Computed values

MoPt2-type VPt2 was studied in OFR2, where its a-axis length equals 2.714 angstrom, its b lattice parameter equals 3.776 angstrom and its c equals 8.338 angstrom. In experiments on it, a = 2.724, b = 8.302 Å (X-ray powder diffraction, on the paper's own axes).

Within PBE+D3, LaB6 [No. 221] is found to have an a-axis length of 4.123 angstrom. In experiments on LaB6 (Pm-3m), a = 4.157 Å (single crystal, possible B vacancies, X-ray diffraction).

LiOH [No. 129] was studied in AM05, where its a-axis length equals 3.556 angstrom and its c equals 4.579 angstrom. Experimentally, it has a = 3.553, c = 4.348 Å (298 K, X-ray powder diffraction).

Within BLYP, B2 YRh is found to have an a-axis length of 3.483 angstrom. When it is measured, a = 3.407 Å (diffraction).

Within PBE+D3, chalcopyrite CuGaTe2 is found to have an a-axis length of 6.005 angstrom and a c of 11.982 angstrom. In the lab, it shows a = 6 Å (chalcopyrite, 300 K).

Within rev-vdW-DF2, CuHg(SeO3)2 [No. 14] is found to have an a-axis length of 7.646 angstrom, a b lattice parameter of 10.490 angstrom, a c of 7.417 angstrom and an angle between the a and c axes of 94.33 deg.

Within PBEsol, KIO4 [No. 88] is found to have an a-axis length of 5.753 angstrom and a c of 12.447 angstrom. In the lab, KIO4 (I41/a) shows a = 5.726, c = 12.607 Å (single crystal, 297 K, single-crystal X-ray diffraction).

LuAu2 [No. 139] was studied in RPBE, where its a-axis length equals 3.725 angstrom and its c equals 9.068 angstrom. As measured, it has a = 3.623, c = 8.875 Å (MoSi2 type).

Within r2SCAN, orthorhombic ZnAs is found to have an a-axis length of 5.679 angstrom, a b lattice parameter of 7.238 angstrom and a c of 7.564 angstrom. In experiments on it, a = 5.673, b = 7.275, c = 7.557 Å (300 K, diffraction, on the paper's own axes).

Within MS2, perovskite KCoF3 [Pm-3m] is found to have an a-axis length of 4.063 angstrom. As measured, KCoF3 (Pm-3m) has a = 4.069 Å (perovskite).

Within r2SCAN+D4, FeB-type LaSi is found to have an a-axis length of 8.440 angstrom, a b lattice parameter of 4.013 angstrom and a c of 6.060 angstrom. When it is measured, a = 8.38, b = 3.99, c = 6.02 Å (diffraction, on the paper's own axes).

Within vdW-DF3-opt2, B1 LuN is found to have an a-axis length of 4.731 angstrom. Measurements on LuN (Fm-3m) find a = 4.765 Å (295 K, powder X-ray diffraction).

Within PBEsol, hexagonal Laves phase ZrAl2 is found to have an a-axis length of 5.256 angstrom and a c of 8.690 angstrom. Measurements on it find a = 5.282, c = 8.748 Å (Zn2Mg type).

P2Se5 [No. 14] was studied in rev-vdW-DF2, where its a-axis length equals 6.938 angstrom, its b lattice parameter equals 20.136 angstrom, its c equals 5.638 angstrom and its angle between the a and c axes equals 113.30 deg.

In2Te3 [Imm2] was studied in r2SCAN, where its a-axis length equals 4.415 angstrom, its b lattice parameter equals 13.307 angstrom and its c equals 6.343 angstrom.

Within vdW-DF3-opt2, SbSeI [No. 62] is found to have an a-axis length of 8.696 angstrom, a b lattice parameter of 4.137 angstrom and a c of 10.486 angstrom. In the lab, it shows a = 8.708, b = 4.131, c = 10.422 Å (on the paper's own axes).

Within revPBE, InNbO4 [P2/c] is found to have an a-axis length of 4.922 angstrom, a b lattice parameter of 5.920 angstrom, a c of 5.226 angstrom and an angle between the a and c axes of 91.09 deg. Experimentally, it has a = 4.836, b = 5.771, c = 5.144 Å (powder X-ray diffraction, on the paper's own axes).

KInSe2 [No. 15] was studied in r2SCANh, where its a-axis length equals 11.523 angstrom, its b lattice parameter equals 11.524 angstrom, its c equals 15.662 angstrom and its angle between the a and c axes equals 99.72 deg.

Within BEEF-vdW, CsDyCdSe3 [No. 63] is found to have an a-axis length of 4.325 angstrom, a b lattice parameter of 16.443 angstrom and a c of 11.268 angstrom. In the lab, it shows a = 4.242, b = 15.827, c = 11.083 Å (153 K, diffraction, on the paper's own axes).

Within r2SCAN0, K4Si23 [No. 223] is found to have an a-axis length of 10.252 angstrom. As measured, it has a = 10.275 Å (clathrate I).

Cr5B3 [I4/mcm] was studied in rev-vdW-DF2, where its a-axis length equals 5.414 angstrom and its c equals 9.910 angstrom. When it is measured, a = 5.46 Å (Cr5B3 type).

LuNi2B2C [No. 139] was studied in optB88-vdW, where its a-axis length equals 3.470 angstrom and its c equals 10.552 angstrom. Measurements on it find a = 3.462 Å (298 K).

Within rev-vdW-DF2, Tl4CdI6 [No. 128] is found to have an a-axis length of 9.176 angstrom and a c of 9.672 angstrom. When it is measured, a = 9.229, c = 9.605 Å (293 K, diffraction).

Within B3LYP, tellurantimony (Sb2Te3) (remark: it relaxed far from the starting structure) is found to have an a-axis length of 4.386 angstrom and a c of 43.717 angstrom. Experimentally, it has a = 4.26, c = 30.5 Å (Bi2Te3 type).

Within B3LYP, EuO [Fm-3m] is found to have an a-axis length of 5.179 angstrom. As measured, EuO (Fm-3m) has a = 5.144 Å (diffraction).

Within AM05, Ba2SmInTe5 [No. 36] is found to have an a-axis length of 4.548 angstrom, a b lattice parameter of 20.332 angstrom and a c of 14.025 angstrom. Experimentally, it has a = 4.535, b = 20.151, c = 14.086 Å (153 K, diffraction, on the paper's own axes).

InSb-I was studied in PBEsol, where its a-axis length equals 6.518 angstrom. In experiments on it, a = 6.479 Å (298 K).

Within revPBE+D3, α-BeCl2 is found to have an a-axis length of 5.110 angstrom, a b lattice parameter of 9.760 angstrom and a c of 5.179 angstrom. As measured, it has a = 5.285, b = 9.807, c = 5.227 Å (diffraction, on the paper's own axes).

LiIn [Fd-3m] was studied in BEEF-vdW, where its a-axis length equals 6.951 angstrom. As measured, it has a = 6.8 Å (B32).

Within PBE, NaCl-type PrAs is found to have an a-axis length of 6.089 angstrom. As measured, it has a = 6 Å (NaCl type (B1)).

hexagonal Laves phase LaOs2 was studied in BEEF-vdW, where its a-axis length equals 5.394 angstrom and its c equals 9.312 angstrom. Experiment gives LaOs2 (P63/mmc) a = 5.419, c = 9.083 Å (MgZn2 type (C14)).

orthorhombic BaI2 [Pnma] was studied in vdW-DF3-opt2, where its a-axis length equals 8.824 angstrom, its b lattice parameter equals 5.234 angstrom and its c equals 10.648 angstrom. In experiments on it, a = 8.922, b = 5.304, c = 10.695 Å (quoted from Brackett et al., on the paper's own axes).